Simulation summary

[DFT-LDA] C1 N1 Nb1 Ru1 [#187]: atomic volume = 11.8 Å3/atom
[MACE-MPA-0 (machine-learned potential)] In2ScGaO6 [P-6m2] (remark: without LO-TO splitting): maximum zone-center phonon frequency (no LO-TO splitting) = 603 cm-1
[r2SCAN+D3(BJ)] rock-salt lithium iodide, under an applied pressure of 1 GPa: atomic volume = 25.5 Å3/atom; vs expt.: LiI (Fm-3m) at ambient pressure: volume = 27.00 Å³/atom (diffraction)
[GGA-PBEsol] caesium platinide [#194] (remark: doubtful): unit-cell edge length a = 5.664 Å, length of lattice vector c = 7.701 Å, average nearest-neighbour interatomic distance = 3.445 Å
[HSE06@PBE] ordered Hf0.5Zr0.5O2 [#115], biaxially strained by -1.5% in the (001) plane, cell otherwise fixed: theoretical band gap = 6.38 eV
[GGA-PBEsol] Cu1 Ni2 O4 [#227]: atomic volume = 9.4 Å3/atom
[GGA-PBE] CrNbO4 [Cmmm], on the lattice of TiNbO4: mean density of states in a window of roughly ±0.2 eV centred on EF = 0.201 states/eV per atom, spin polarization near EF = 86.53 %, highest spin magnetic moment among all atomic sites = 2.326 μB
[PET-OMat-S (machine-learned potential)] HfZrN [Pm]: atomic volume = 15.8 Å3/atom
[GGA-PBE] Mo1 Nb1 Si6 W1 [#42], (001) plane strained biaxially by +2.4%: atomic volume = 14.6 Å3/atom
[GGA-PBE] SnNbGe2 [P-4m2]: atomic volume = 28.2 Å3/atom
[WC] Ba1 Ge1 O2, two-dimensional crystal (remark: doubtful: the pseudopotential, basis or grid may have caused an error): electron affinity = 0.36 eV
[optB88-vdW] Al1 C1 Nb1 Ti1 [#187], (0001) plane strained biaxially by -0.5%: mean density of states in a window of roughly ±0.2 eV centred on EF = 0.344 states/eV per atom, E_strain = 0.761 meV/atom, average in-plane stress (σxx + σyy)/2 (tensile > 0) = -1.710 GPa
[SevenNet-l3i5 (machine-learned potential)] ordered Ge0.5Si0.5O2 [#4], under uniaxial strain of +3% in the [100] direction, other dimensions fixed: E_strain = 2.256 meV/atom, uniaxial normal stress (compression negative) = 1.536 GPa
[r²SCAN] In2GaAlS5O [Cm]: atomic volume = 19.3 Å3/atom
[PET-OMat-S (machine-learned potential)] ordered Na2MgSe0.5S1.5 [#42], under uniaxial strain of +1.5% in the [010] direction: E_strain = 0.674 meV/atom, uniaxial normal stress (compression negative) = 0.576 GPa
[PET-OMat-S (machine-learned potential)] iridium ditelluride [#12] (remark: doubtful: it includes the strain energy of another functional's geometry): formation enthalpy = -0.27 eV atom⁻¹
[r²SCAN] Sr2AuP [Cmcm]: atomic volume = 31.4 Å3/atom
[AM05] C1 N2 Nb2 Ta1 [#8]: mean density of states in a window of roughly ±0.2 eV centred on EF = 0.434 states/eV per atom
[GGA-PBEsol] Au5 Sb1 [#155], biaxially strained by +1.6% in the (0001) plane, cell otherwise fixed: mean density of states in a window of roughly ±0.2 eV centred on EF = 0.271 states/eV per atom, average in-plane stress (σxx + σyy)/2 (tensile > 0) = 3.926 GPa
[PBE+U] RbCoHfF7 [Cmcm]: atomic volume = 14.8 Å3/atom
[revTPSS] As1 Ga6 N3 P2 [#156], (0001) plane strained biaxially by +1.2%: theoretical band gap = 0.00 eV
[SevenNet-0+D3(BJ) (machine-learned potential)] ZrS2, sheet, -1% biaxial strain in its plane: E_strain = 2.012 meV/atom, mean in-plane 2D stress (positive = tensile) = -0.853 N/m
[PBE+D3] TeO2 [Pmc21]: theoretical Eg (direct) = 3.142 eV; vs expt.: TeO2 (alpha-TeO2 (paratellurite), P41212): smallest direct gap = 3.79 eV (powder, diffuse reflectance spectroscopy)
[GGA-PBE] TiNbN2 [P4/mmm], +0.5% uniaxial strain along [110]: atomic volume = 10.2 Å3/atom